Benchmark for Rb4Ge3B6O17 (Cc)

Volume
- calculated, r2SCAN meta-GGA: 13.55 Å³/atom
- lab: 13.53 Å³/atom (293 K, diffraction)